When Ba2La4CuPtO10 (Cmmm, orthorhombic) is calculated with r2SCAN+U+rVV10, the volume is 15.3 Å³ per atom.

Measurements on Ga2O3 (C2/m) find a volume of 10.44 Å³/atom (273 K, diffraction). We ran DFT (r2SCAN) on α-Ga2O3 (R-3c) and found that its volume is 9.6 Å³ per atom.

We ran DFT (r2SCAN) on Sc2Fe3Ga4 (Cmc21) (no spin) and found that its volume is 14.7 Å³ per atom.

We ran DFT (r2SCAN) on Mo2Fe21C6 (Fm-3m, cubic) and found that its volume is 10.0 Å³ per atom.

We ran DFT (r2SCAN) on Y2NiSn6 (Amm2) and found that its volume is 24.7 Å³ per atom.

When Cu2MgSiSeS3 (Pmn21, orthorhombic) is calculated with DFT (r2SCAN), the volume is 19.3 Å³ per atom.

We ran DFT (r2SCAN) on Cu7Be (Fm-3m, cubic) and found that its volume is 11.1 Å³ per atom.

As measured, SrAl2O4 (P21) has a volume of 13.71 Å³/atom (diffraction). We ran DFT (r2SCAN) on monoclinic strontium aluminate and found that its volume is 13.7 Å³ per atom.

We ran DFT (r2SCAN) on Nd2GaTe (Cmcm, orthorhombic) and found that its volume is 29.4 Å³ per atom.

When HoCoAl2 (Cmcm, orthorhombic) is calculated with DFT (r2SCAN), the volume is 17.3 Å³ per atom.

As measured, ZnSO4 (Pnma) has a volume of 11.55 Å³/atom (diffraction). When zinc sulfate (F-43m, cubic) is calculated with DFT (r2SCAN), the volume is 19.7 Å³ per atom.

When Fe2ZrO5 (Cmcm, orthorhombic) is calculated with r2SCAN+U, the volume is 12.4 Å³ per atom.

Measurements on Ca2BiO2(AsO4) (Cmc21) find a volume of 14.75 Å³/atom (diffraction). When Ca2BiO2(AsO4) (Cmc21, orthorhombic) is calculated with r2SCAN+rVV10, the volume is 14.4 Å³ per atom.

We ran DFT (r2SCAN) on Nb3Mn3C (Fd-3m, cubic) (no spin) and found that its volume is 13.1 Å³ per atom.

We ran r2SCAN+rVV10 on bismuth oxysulfide (Pnnm, orthorhombic) and found that its volume is 17.6 Å³ per atom.

When Ba3Te4O11 (P-1) is measured, the volume is 18.23 Å³/atom (diffraction). When Ba3Te4O11 (P-1, triclinic) is calculated with r2SCAN+rVV10, the volume is 18.1 Å³ per atom.